Simulation summary

Formula & Symmetry & System & Functional & Remark & Result & lab value \\
\hline
ErEu4Rh6Al18 & F-43m & - & PBE+U & - & formation energy -0.39 eV atom⁻¹ & - \\
CaF2-type PtGa$_2$ & - & - & LDA & - & volume per atom 16.9 Å³ per atom & volume 17.21 Å³/atom (diffraction) \\
Sb$_2$Te$_3$ & Pnma & - & PBE+D3(BJ) & doubtful & ⟨ε$_∞$⟩ 42.46; n$_∞$ (orientational average) 6.516 & Sb2Te3 (R-3m): electronic permittivity 32.5 (along c); Sb2Te3 (trigonal, R-3m): refractive index 9 \\
WMo3O8 & P-6m2 & +2% uniaxial strain along [1-100] & HSE06@PBE & - & calculated smallest valence-to-conduction band gap at the same k-point 1.913 eV & - \\
Tb5NiSb9 & P4/n & - & PBE & - & formation energy -0.66 eV atom⁻¹ & - \\
CoZn & P-6m2 & biaxial ε$_∥$ = +0.75%, (0001) plane & r²SCAN & - & density of states within about 0.2 eV of the Fermi energy 0.668 states/eV per atom; average v$_F$ 4.141 10⁵ m/s; spin polarization near the Fermi level -63.13 %; max. atomic spin moment m$_s$ 1.825 Bohr magnetons & - \\
In$_2$GeSiO$_7$ & Cm & biaxial ε$_∥$ = +1.5%, (001) plane & SCAN & doubtful & hole effective mass (harmonic mean over directions) 1.762 m₀ & - \\
Sc$_3$C$_2$Cl & P-3m1 & - & PBEsol & - & lowest optical phonon frequency at Γ (imaginary shown as negative) 109.0 cm^-1 & - \\
Sc$_4$PtZn & C2/m & - & PBE+rVV10L & - & density of states within about 0.2 eV of the Fermi energy 1.405 states/eV per atom & - \\
CoFeTe2 & - & nanosheet, biaxial strain ε_∥ = +2.25% & PBEsol & doubtful & workfunction 4.01 eV & - \\
Pb$_2$SrHfO$_6$ & Fm-3m & constrained to the Pb$_2$SrIrO$_6$ lattice & PBEsol & - & density of states within about 0.2 eV of the Fermi energy 1.072 states/eV per atom & - \\
Na$_2$CdSnSe$_4$ & I-42m & - & PBEsol & - & formation energy -0.71 eV atom⁻¹ & - \\
TaNb$_2$TiCo$_8$ & P3m1 & uniaxial strain ε = +1% along [0001] & PBE & - & net spin moment 0.32 μ_B/atom & - \\
NbTiO$_4$ & Cmmm & - & MACE-MPA-0 (machine-learned potential) & - & total-energy difference E − E_P4/mmm -189.2 meV atom⁻¹ & - \\
AlCu & Pm-3m & - & PBEsol & - & formation energy -0.16 eV atom⁻¹ & AlCu (C2/m): formation enthalpy -9.5 kcal/mol (298 K) \\
GeO$_2$ & I4$_1$/amd & constrained to the TiO$_2$ lattice & PBEsol & without LO-TO splitting & highest optical phonon frequency at Γ 738 cm^-1 & unstrained GeO2 (rutile, P42/mnm): highest zone-centre phonon 870 cm⁻¹ (single crystal, B2g, Raman) \\